Calculated properties

At the DFT-HSE06 level, CV2 in P-3m1 (-1% biaxial strain in the (11-20) plane) shows an atomic volume of 10.4 Å3/atom. When unstrained CV2 (Pbcn) is measured, the volume is 10.99 Å³/atom (diffraction).